Simulation summary

| formula | symmetry | case | expt. | method | remark | mean electron mass [m_e] |
|---|---|---|---|---|---|---|
| α-AlLiO2 | R-3m | - | - | DFT-PBEsol | - | 0.52 |
| MgZnTe2 | P63mc | - | - | DFT-PBEsol | - | 0.11 |
| Ga2AlNP2 | Imm2 | - | - | RPBE | - | 0.13 |
| zinc-blende ZnO | - | at 12 GPa | ZnO (hexagonal (C6v), P63mc) at ambient pressure: electron mass = 0.28 m_e (single crystal) | DFT-PBEsol | - | 0.14 |
| tetragonal BPSe4 | I-4 | - | - | DFT-PBE | - | 0.90 |
| cubic BN | F-43m | - | - | WC | - | 0.38 |
| elpasolite YNaCs2Br6 | Fm-3m | - | - | DFT (LDA) | - | 1.28 |
| luzonite-type InGa3P4 | P-43m | - | - | WC | - | 0.13 |
| tetragonal HgMgS2 | P-4m2 | -3% uniaxial strain along [001] | - | revPBE | - | 0.17 |
| cubic Cu2O | Pn-3m | +0.5% biaxial strain in the (001) plane | unstrained Cu2O (cuprite, Pn-3m): electron mass = 0.98 m_e (cyclotron resonance) | MS2 | - | 1.00 |
| trigonal Cd2CaAs2 | P-3m1 | - | - | DFT-PBEsol | doubtful: the gap is so narrow that the bands may be inverted | 0.04 |
| B3 BeTe | - | -1% uniaxial strain along [111] | - | RPBE+D3 | - | 0.29 |
| cubic NaH | Fm-3m | - | - | DFT-PBEsol | - | 0.46 |
| trigonal Al2PAs | P3m1 | - | - | DFT-PBEsol | - | 0.32 |
| rhombohedral BAlN2 | R3m | - | - | DFT (LDA) | - | 0.42 |
| tetragonal GaBP2 | P-4m2 | - | - | DFT-PBEsol | doubtful: the gap is so narrow that the bands may be inverted | 0.25 |
| CaO | - | - | CaO (phase not stated): electron mass = 0.5 m_e (700 K, Hall mobility) | GLLB-SC | - | 0.63 |
| rock-salt BaS | Fm-3m | +1% biaxial strain in the (001) plane | - | GLLB-SC | doubtful | 0.46 |
| trigonal GaBPSb | P3m1 | +3% biaxial strain in the (0001) plane, other dimensions held | - | DFT-PBEsol | - | 0.27 |
| tetragonal Al3P2Sb | I-4m2 | -0.8% biaxial strain in the (001) plane | - | GLLB-SC | - | 0.35 |
| trigonal ZnSiN2 | P3m1 | -1% biaxial strain in the (10-10) plane | - | PBE+D3(BJ) | - | 0.28 |
| zinc-blende BP | - | - | electron mass = 0.67 m_e (zincblende, 300 K) | DFT (LDA) | - | 0.31 |
| trigonal Al2ScN3 | P3m1 | on the lattice of GaAl2N3 | - | r²SCAN+SOC | - | 1.05 |
| cubic perovskite CsCaF3 | Pm-3m | - | - | DFT-PBE | - | 0.46 |
| GaAl2Sb3 | I-4m2 | - | - | GLLB-SC | - | 0.11 |
| rock-salt SrTe | Fm-3m | +2.4% biaxial strain in the (110) plane, other dimensions held | - | DFT-PBE | doubtful | 0.37 |
| rhombohedral ZrSiC2 | R3m | +1.5% uniaxial strain along [0001] | - | DFT-PBE | - | 0.49 |
| cubic CeO2 | - | +2% uniaxial strain along [111] | - | WC | doubtful | 3.30 |
| B3 AlP | - | - | - | DFT-r2SCAN | - | 0.32 |
| normal spinel Al2MgO4 | - | -4.5% biaxial strain in the (001) plane, other dimensions held | - | DFT-PBEsol | - | 0.41 |
| rock-salt SrSe | Fm-3m | -2.4% uniaxial strain along [110] | - | r²SCAN+D3(BJ) | doubtful | 0.39 |
| cubic InAl3Sb4 | P-43m | - | - | DFT-PBEsol | - | 0.12 |